Computed values

1. rubidium dysprosium oxide (RbDyO2) (space group #194): hybrid DFT (HSE06) (remark: 4f levels left out) computed direct band gap 5.28 eV, computed band-gap energy (incl. SOC) 5.23 eV
2. CaLiNaSiTe4 (space group #11): hybrid DFT (HSE06) average volume per atom 30.8 Å3/atom
3. GaLaO6SnSr (space group #4): hybrid DFT (HSE06) computed direct band gap 4.43 eV, computed band-gap energy (incl. SOC) 4.39 eV
4. Cs6Sb2Se7 (space group #2), (010) surface: DD-RSH-CAM, as a correction to r2SCAN+rVV10 E_vac − E_VBM (DD-RSH-CAM) 3.82 eV, DD-RSH-CAM electron affinity 0.80 eV
5. O48Te15U (space group #148), (02-21) surface: DFT (r2SCAN) surface energy per unit area 1.35 J/m^2
6. BO4V (space group #152): DFT (r2SCAN) elongation of the Wulff shape 1.46, particle flatness (Wulff model) 1, fraction of the Wulff shape covered by the predominant {hkl} family 47 %, mean surface energy of the equilibrium morphology 0.47 J/m^2, energy of formation of a 5 nm nanocrystal -2.452 eV/atom, sphericity of the Wulff shape 0.90
7. Ni3Pd13 (space group Amm2): DFT (r2SCAN) max. atomic moment 1.24 Bohr magnetons, magnetization 0.38 T, magnitude of the spin polarization at the Fermi level 57 %
8. Cd2O3 (space group #166): DFT (r2SCAN) B0 132 GPa
9. Ag3Cs4LiS2Te2 (space group #3): HSE06+D3 average volume per atom 29.1 Å3/atom
10. zincblende AsGa, point defect H_i: the study of a defect (r2SCAN, against HSE06's band edges) defect formation enthalpy at mid-gap EF under the growth conditions most favourable to the defect 2.16 eV
11. hafnium palladium germanide (Hf25Pd3Ge12) (space group #162): DFT (r2SCAN) average volume per atom 19.1 Å3/atom
12. Hf3TaNi4GaSn3 (space group P-42m): DFT (r2SCAN) magnetization M 0.00 Bohr magnetons per atom
13. Mg2AlNbO6 (space group R3): DFT (LDA) ρ 4.45 g/cm³
14. palladium molybdenum sulfide (PdMo13S26) (space group #146), point defect Vac_S^0, S-rich: HSE06+D3 ΔEf 0.96 eV
15. Y2Mg2NiCuBi4 (space group R3m): HSE06+D3 enthalpy of formation -0.62 eV/atom
16. scheelite-type ScVO4 (space group I41/a): r2SCAN+rVV10 ρ 4.29 g/cm³, energy above the convex hull of competing phases 9 meV atom⁻¹, cohesion energy 6.58 eV/atom; vs experiment: ScVO4 (I41/amd): density = 3600 kg/m³
17. Rb2CuFeF6 (space group Fm-3m): r2SCAN+U enthalpy of formation -2.56 eV/atom
18. SrThPd6 intermetallic (space group #123): DFT (r2SCAN) enthalpy of formation -0.69 eV/atom
19. Lu3HfCo7Ga intermetallic (space group #160): DFT (r2SCAN) max. atomic moment 1.60 Bohr magnetons, magnetization 0.51 T, magnitude of the spin polarization at the Fermi level 13 %, energy of the lowest non-ferromagnetic order relative to the ferromagnetic state 11 meV per magnetic atom
20. hafnium vanadium silicide (HfVSi2) (space group #55): DFT (r2SCAN) B0 164 GPa
21. HfN16NaSi8W3 (space group #187): DFT (r2SCAN) magnetization M 0.00 Bohr magnetons per atom
22. D023 Al3Ti: DFT (r2SCAN) ρ 3.44 g/cm³, energy above the convex hull of competing phases -70 meV atom⁻¹, cohesion energy 4.31 eV/atom, density of states at the Fermi energy 0.32 per eV per atom; vs experiment: Al3Ti (D0_22, I4/mmm): density = 3.369 g/cm³
23. CaInLaO6Sn (space group #7): a hybrid's calculation of manganese's light (HSE06 ΔSCF on r2SCAN+U's structure, scaled to measurement) Eem(Mn²⁺) 1.95 eV
24. tungsten carbide (W35C37) (space group #8), point defect H_i: DFT (LDA) binding energy of a single interstitial H atom 1.32 eV, V(host + one H atom) − V(host) 0.2 Å³, total magnetic moment of the cell with one extra H atom relative to the pristine cell 0.00 Bohr magnetons